Simulation summary

## Cs₂SnI₆ in Fm-3m, (111) facet, 20.0 Å film
DFT-r2SCAN results
E_vac − E_VBM: 5.84 eV
lab value: Cs2SnI6 (Fm-3m): ionisation energy 5.94 eV (powder, 300 K, UPS)

## ordered GaSe₀.₅S₀.₅ in R3m, 2D slab, 1 layer
r²SCAN+rVV10 results
remark: doubtful
E_vac − E_VBM: 6.24 eV

## ZnGeN2 in R3m, (11-20) surface, 9.7 Å film
DFT-PBE results
E_vac − E_VBM: 5.36 eV

## diamond-cubic Ge, (111) facet, 9.8 Å film, hydrogen-capped
PBE+D3 results
E_vac − E_VBM: 4.46 eV

## zinc blende AlP, (110) facet, 5.8 Å film
HSE06@PBE results
E_vac − E_VBM: 6.06 eV

## Ti₃Se₄ in P6₃/m, (0001) facet, 5.3 Å film
DFT-PBE results
E_vac − E_VBM: 4.53 eV

## In₅NP₃As in Imm2, (010) facet, 4.1 Å film
r²SCAN+D3(BJ) results
E_vac − E_VBM: 5.10 eV

## GeBi₂Se₂Te₂ in R3m, 2D slab, 1 layer
DFT (LDA) results
remark: doubtful
E_vac − E_VBM: 6.02 eV

## Ir₂SbAsS₂ in P2₁, (001) facet, 11.8 Å film
PBE0@PBE results
E_vac − E_VBM: 5.77 eV

## ordered Sc₂Se₀.₅Te₂.₅, 2D slab
DFT-r2SCAN results
E_vac − E_VBM: 5.51 eV

## zinc blende BN, (110) facet, 6.4 Å film
DFT-PBE results
E_vac − E_VBM: 6.54 eV

## WO₂ in P6₃/mmc, 2D slab, 3 layers
rev-vdW-DF2 results
E_vac − E_VBM: 6.42 eV